DFT results

According to HSE06@PBE, a nanosheet of rhombohedral WS2 (5 layers thick) (remark: doubtful) has an E_vac − E_CBM of 3.90 eV. According to r2SCAN, a nanosheet of Hf4Se4Te3S (space group P3m1, No. 156) (1 layer thick) (remark: doubtful) has an E_vac − E_CBM of 4.87 eV. In experiments on the (110) surface of InP (F-43m), the electron affinity is 4.4 eV ((110) face, derived from the photoelectric threshold). At the PBE level, the (110) surface of zinc-blende InP (space group F-43m) (8.3 Å film) shows an E_vac − E_CBM of 3.71 eV. At the PBEsol level, the (110) surface of half-Heusler ZrPdSn (4.5 Å thick layer) shows an E_vac − E_CBM of 3.95 eV. According to PBEsol+D3(BJ), a sheet of Bi2Sb4Se3Te6 (space group C2/m) (2 layers) has an E_vac − E_CBM of 4.31 eV. According to PBEsol, the (110) surface of zinc-blende GaBi (9.0 Å thick layer) has an E_vac − E_CBM of 4.00 eV. According to PBEsol, the (100) surface of ordered Mg0.8Cd0.2S (space group I-4m2, No. 119) (4.0 Å thick layer) has an E_vac − E_CBM of 3.36 eV. According to LDA, the (100) surface of InGaAlAs3 (space group Imm2, No. 44) (8.2 Å thick layer) has an E_vac − E_CBM of 4.14 eV. At the PBEsol level, the (001) surface of Pb3SeTe2 (space group Immm, No. 71) (20.1 Å thick layer) shows an E_vac − E_CBM of 4.47 eV. Experimentally, Si3N4 (amorphous) has an electron affinity of 2.1 eV. At the PBEsol level, the (0001) surface of beta-Si3N4 (space group P63/m) (5.8 Å film) shows an E_vac − E_CBM of 3.89 eV. Experimentally, GaSe (phase not stated) has an electron affinity of 3.35 eV. At the LDA level, a nanosheet of GaSe (space group P-6m2, No. 187) (2 layers thick) shows an E_vac − E_CBM of 4.39 eV. According to PBE+D3(BJ), a sheet of Sn2SSe3 (space group C2/m) (2 layers) has an E_vac − E_CBM of 5.27 eV. According to revPBE, the (11-20) surface of KLuF4 (space group R-3m, No. 166) (7.8 Å thick layer) has an E_vac − E_CBM of 1.07 eV. In experiments on CuGaSe2 (I-42d), the electron affinity is 4 eV. According to PBE+D3(BJ), the (110) surface of chalcopyrite CuGaSe2 (5.9 Å thick layer) has an E_vac − E_CBM of 4.56 eV. Experiment gives AlN (wurtzite, P63mc) an electron affinity of 1.9 eV (298 K). According to PBE, the (11-20) surface of w-AlN (11.0 Å thick layer) has an E_vac − E_CBM of 2.84 eV. At the rev-vdW-DF2 level, a nanosheet of ordered MoSe0.5S1.5 (space group Cm, No. 8) (1 layer thick) shows an E_vac − E_CBM of 4.22 eV. At the PBE+D3(BJ) level, a nanosheet of Sb2SeTe2 (space group Pm, No. 6) (3 layers thick) (remark: doubtful) shows an E_vac − E_CBM of 4.73 eV. According to r2SCAN+D3(BJ), a nanosheet of Sb2SSeTe (space group R3m, No. 160) (3 layers thick) (remark: doubtful) has an E_vac − E_CBM of 3.98 eV. At the PBEsol+D3(BJ) level, a nanosheet of rhombohedral Bi2Se3 (space group R-3m, No. 166) (1 layer thick) shows an E_vac − E_CBM of 4.94 eV. According to AM05, the (110) surface of LiAlH4 (space group P-43m, No. 215) (14.2 Å thick layer) has an E_vac − E_CBM of 3.20 eV. As measured, TiO2 (rutile, P42/mnm) has an electron affinity of 3.9 eV (approximate). At the r2SCAN level, the (001) surface of rutile TiO2 (8.8 Å thick layer) shows an E_vac − E_CBM of 3.76 eV. At the r2SCAN+D3(BJ) level, a nanosheet of HfZrSn2S8 (space group Pm, No. 6) (1 layer thick) shows an E_vac − E_CBM of 5.26 eV. According to RPBE, a nanosheet of HfSnSe2S2 has an E_vac − E_CBM of 6.07 eV. According to PBE, the (11-20) surface of AlBAs2 (space group R3m, No. 160) (16.4 Å thick layer) has an E_vac − E_CBM of 4.40 eV. According to PBEsol+D3, the (11-20) surface of MgCdZnTe3 (space group P3m1, No. 156) (6.8 Å thick layer) has an E_vac − E_CBM of 3.62 eV. At the PBE+D3 level, a sheet of AlP shows an E_vac − E_CBM of 3.06 eV. According to revPBE, the (100) surface of Ge2Si (space group Imma, No. 74) (7.9 Å thick hydrogen-passivated film) has an E_vac − E_CBM of 3.17 eV. At the LDA level, the (11-20) surface of CsICl2 (space group R-3m, No. 166) (6.0 Å thick layer) shows an E_vac − E_CBM of 4.02 eV. At the PBE level, the (010) surface of NaAgCo2O4 (space group C2/m, No. 12) (5.7 Å thick layer) (remark: doubtful: the cell isn't fully relaxed) shows an E_vac − E_CBM of 3.26 eV. According to RPBE, the (110) surface of wakefieldite (YVO4) (7.5 Å thick layer) has an E_vac − E_CBM of 4.57 eV. At the SCAN level, the (11-20) surface of Al2GaP2As (space group P3m1, No. 156) (3.9 Å thick layer) shows an E_vac − E_CBM of 3.68 eV. Measurements on the (110) surface of GaSb (F-43m) find an electron affinity of 4.06 eV (single crystal, (110) face, photoelectric threshold minus gap). At the PBEsol level, the (110) surface of zinc-blende GaSb (8.6 Å thick layer) shows an E_vac − E_CBM of 4.04 eV.